{"formula": "K2Ca2AsBi", "sg": "P4mm", "case": "on the lattice of K2Ca2AsSb", "xc": "PBE", "elastic constant C33 [GPa]": 34.43, "elastic constant C44 [GPa]": 6.43, "Poisson's ratio (Hill average)": 0.292, "longitudinal speed of sound in a polycrystal [km/s]": 3.214, "transverse speed of sound in a polycrystal [km/s]": 1.740, "elastic Debye temperature [K]": 173.8}
{"formula": "ordered ZnS0.5Se0.5", "sg": "P3m1", "xc": "PBEsol", "elastic constant C33 [GPa]": 135.9, "elastic constant C44 [GPa]": 25.49, "Poisson's ratio (Hill average)": 0.311, "longitudinal speed of sound in a polycrystal [km/s]": 4.810, "transverse speed of sound in a polycrystal [km/s]": 2.519, "elastic Debye temperature [K]": 305.0}
{"formula": "CuSbOS", "sg": "R3m", "xc": "PBE", "elastic constant C33 [GPa]": 75.07, "elastic constant C44 [GPa]": 18.16, "Poisson's ratio (Hill average)": 0.368, "longitudinal speed of sound in a polycrystal [km/s]": 4.230, "transverse speed of sound in a polycrystal [km/s]": 1.933, "elastic Debye temperature [K]": 248.8}
{"formula": "AgPt", "sg": "P4/mmm", "xc": "PBE", "elastic constant C33 [GPa]": 190.0, "elastic constant C44 [GPa]": 49.94}
{"formula": "ordered Si0.5Ge0.5", "sg": "P3m1", "xc": "GFN1-xTB (tight binding)", "elastic constant C33 [GPa]": 151.0, "elastic constant C44 [GPa]": 29.59}
{"formula": "Al4Se3S", "sg": "P3m1", "xc": "r2SCAN+rVV10", "elastic constant C33 [GPa]": 28.42, "elastic constant C44 [GPa]": 8.56, "Poisson's ratio (Hill average)": 0.228}
{"formula": "ordered Hf0.5Ti0.5C", "sg": "P4/mmm", "xc": "r²SCAN", "elastic constant C33 [GPa]": 530.2, "elastic constant C44 [GPa]": 184.0, "Poisson's ratio (Hill average)": 0.198, "longitudinal speed of sound in a polycrystal [km/s]": 7.457, "transverse speed of sound in a polycrystal [km/s]": 4.576, "elastic Debye temperature [K]": 668.0}
{"formula": "PbSiC2", "sg": "R3m", "xc": "LDA", "elastic constant C33 [GPa]": 345.3, "elastic constant C44 [GPa]": 82.75}
{"formula": "Cd3SeTe2", "sg": "P3m1", "xc": "PBEsol", "elastic constant C33 [GPa]": 71.43, "elastic constant C44 [GPa]": 12.42, "Poisson's ratio (Hill average)": 0.353, "longitudinal speed of sound in a polycrystal [km/s]": 3.303, "transverse speed of sound in a polycrystal [km/s]": 1.575, "elastic Debye temperature [K]": 166.0}
{"formula": "GaBP2", "sg": "P3m1", "xc": "PBEsol", "elastic constant C33 [GPa]": 310.4, "elastic constant C44 [GPa]": 66.54, "Poisson's ratio (Hill average)": 0.205, "Vickers hardness (empirical estimate) [GPa]": 12.37, "longitudinal speed of sound in a polycrystal [km/s]": 7.622, "transverse speed of sound in a polycrystal [km/s]": 4.641}
{"formula": "SnPb2Se3", "sg": "P-3m1", "xc": "r²SCAN", "elastic constant C33 [GPa]": 77.01, "elastic constant C44 [GPa]": 45.33, "Poisson's ratio (Hill average)": 0.254, "longitudinal speed of sound in a polycrystal [km/s]": 3.523, "transverse speed of sound in a polycrystal [km/s]": 2.023, "elastic Debye temperature [K]": 218.3}
{"formula": "Al2InScN4", "sg": "I-4", "xc": "PBE", "elastic constant C33 [GPa]": 195.6, "elastic constant C44 [GPa]": 109.0, "Poisson's ratio (Hill average)": 0.304, "longitudinal speed of sound in a polycrystal [km/s]": 7.617, "transverse speed of sound in a polycrystal [km/s]": 4.039, "elastic Debye temperature [K]": 575.0}
{"formula": "PbGe3", "sg": "P-4m2", "xc": "PBE", "elastic constant C33 [GPa]": 68.28, "elastic constant C44 [GPa]": 31.82, "Poisson's ratio (Hill average)": 0.262, "longitudinal speed of sound in a polycrystal [km/s]": 3.535, "transverse speed of sound in a polycrystal [km/s]": 2.007, "elastic Debye temperature [K]": 217.6}
{"formula": "2H-WSe2", "xc": "LDA", "elastic constant C33 [GPa]": 73.04, "elastic constant C44 [GPa]": 25.67, "Poisson's ratio (Hill average)": 0.201, "observed": "WSe2 (2H, P63/mmc): C33 = 52.1 GPa (few layers, 300 K, Raman spectroscopy with linear chain analysis), C44 = 18.6 GPa (few layers, 300 K, Raman spectroscopy with linear chain analysis)"}
{"formula": "2H-WTe2", "xc": "rVV10", "elastic constant C33 [GPa]": 50.91, "elastic constant C44 [GPa]": 17.20, "Poisson's ratio (Hill average)": 0.214}
{"formula": "Pb2CdSe3", "sg": "P-3m1", "xc": "r²SCAN", "elastic constant C33 [GPa]": 84.95, "elastic constant C44 [GPa]": 28.76, "Poisson's ratio (Hill average)": 0.323, "longitudinal speed of sound in a polycrystal [km/s]": 3.393, "transverse speed of sound in a polycrystal [km/s]": 1.733, "elastic Debye temperature [K]": 192.6}
{"formula": "ordered Sc0.5Ga0.5N", "sg": "R-3m", "xc": "PBE", "elastic constant C33 [GPa]": 404.3, "elastic constant C44 [GPa]": 73.88, "Poisson's ratio (Hill average)": 0.304, "longitudinal speed of sound in a polycrystal [km/s]": 7.602, "transverse speed of sound in a polycrystal [km/s]": 4.037, "elastic Debye temperature [K]": 610.5}
{"formula": "WN2", "sg": "P63/mmc", "xc": "r²SCAN", "elastic constant C33 [GPa]": 1047, "elastic constant C44 [GPa]": 239.3, "Poisson's ratio (Hill average)": 0.242, "longitudinal speed of sound in a polycrystal [km/s]": 7.579, "transverse speed of sound in a polycrystal [km/s]": 4.419, "elastic Debye temperature [K]": 688.9}
{"formula": "defect chalcopyrite Ga2CdSe4", "sg": "I-4", "xc": "PBE", "elastic constant C33 [GPa]": 47.61, "elastic constant C44 [GPa]": 26.56, "Poisson's ratio (Hill average)": 0.255, "longitudinal speed of sound in a polycrystal [km/s]": 3.367, "transverse speed of sound in a polycrystal [km/s]": 1.931, "elastic Debye temperature [K]": 212.8}
{"formula": "CuAgCl2", "sg": "R-3m", "xc": "GFN1-xTB (tight binding)", "elastic constant C33 [GPa]": 101.1, "elastic constant C44 [GPa]": 25.45}
{"formula": "SnCaCu2Se4", "sg": "I-42m", "xc": "PBEsol", "elastic constant C33 [GPa]": 55.51, "elastic constant C44 [GPa]": 9.19, "Poisson's ratio (Hill average)": 0.419, "longitudinal speed of sound in a polycrystal [km/s]": 3.694, "transverse speed of sound in a polycrystal [km/s]": 1.379, "elastic Debye temperature [K]": 158.8}
{"formula": "ReSSe", "sg": "P63mc", "xc": "PBE+D3(BJ)", "elastic constant C33 [GPa]": 65.94, "elastic constant C44 [GPa]": 19.96}
{"formula": "wurtzite BeTe", "sg": "P63mc", "xc": "r²SCAN", "elastic constant C33 [GPa]": 140.2, "elastic constant C44 [GPa]": 35.06}
{"formula": "AlIn2As3", "sg": "P3m1", "xc": "PBEsol", "elastic constant C33 [GPa]": 115.4, "elastic constant C44 [GPa]": 26.41, "Poisson's ratio (Hill average)": 0.287, "Vickers hardness (empirical estimate) [GPa]": 4.554, "longitudinal speed of sound in a polycrystal [km/s]": 4.470, "transverse speed of sound in a polycrystal [km/s]": 2.442}
{"formula": "InGa3P3As", "sg": "P3m1", "xc": "r²SCAN", "elastic constant C33 [GPa]": 175.2, "elastic constant C44 [GPa]": 37.68, "Poisson's ratio (Hill average)": 0.256, "Vickers hardness (empirical estimate) [GPa]": 6.951, "longitudinal speed of sound in a polycrystal [km/s]": 5.545, "transverse speed of sound in a polycrystal [km/s]": 3.176}
{"formula": "MgZnO2", "sg": "P-6m2", "xc": "PBE", "elastic constant C33 [GPa]": 190.1, "elastic constant C44 [GPa]": 81.88}
{"formula": "HfZrC2", "sg": "P4/mmm", "xc": "PBEsol", "elastic constant C33 [GPa]": 524.9, "elastic constant C44 [GPa]": 164.1, "Poisson's ratio (Hill average)": 0.205, "longitudinal speed of sound in a polycrystal [km/s]": 7.049, "transverse speed of sound in a polycrystal [km/s]": 4.293, "elastic Debye temperature [K]": 608.7}
{"formula": "3R-WS2", "sg": "R3m", "xc": "rev-vdW-DF2", "elastic constant C33 [GPa]": 47.43, "elastic constant C44 [GPa]": 17.02, "Poisson's ratio (Hill average)": 0.212}
{"formula": "NaYF4", "sg": "R-3m", "xc": "LDA", "elastic constant C33 [GPa]": 77.42, "elastic constant C44 [GPa]": 32.36, "Poisson's ratio (Hill average)": 0.259, "longitudinal speed of sound in a polycrystal [km/s]": 5.354, "transverse speed of sound in a polycrystal [km/s]": 3.055, "elastic Debye temperature [K]": 432.0}
{"formula": "W5HfN6", "sg": "P-6m2", "xc": "PBEsol", "elastic constant C33 [GPa]": 559.9, "elastic constant C44 [GPa]": 102.0, "Poisson's ratio (Hill average)": 0.332, "longitudinal speed of sound in a polycrystal [km/s]": 5.892, "transverse speed of sound in a polycrystal [km/s]": 2.954, "elastic Debye temperature [K]": 453.9}
{"formula": "ordered NiS0.5Se0.5", "sg": "P-6m2", "xc": "r2SCAN+rVV10", "elastic constant C33 [GPa]": 194.1, "elastic constant C44 [GPa]": 4.53}
{"formula": "chalcopyrite CuGaSe2", "sg": "I-42d", "xc": "WC", "elastic constant C33 [GPa]": 88.28, "elastic constant C44 [GPa]": 34.50, "Poisson's ratio (Hill average)": 0.331, "longitudinal speed of sound in a polycrystal [km/s]": 4.277, "transverse speed of sound in a polycrystal [km/s]": 2.150, "elastic Debye temperature [K]": 255.5, "observed": "Debye temperature = 275 K (chalcopyrite)"}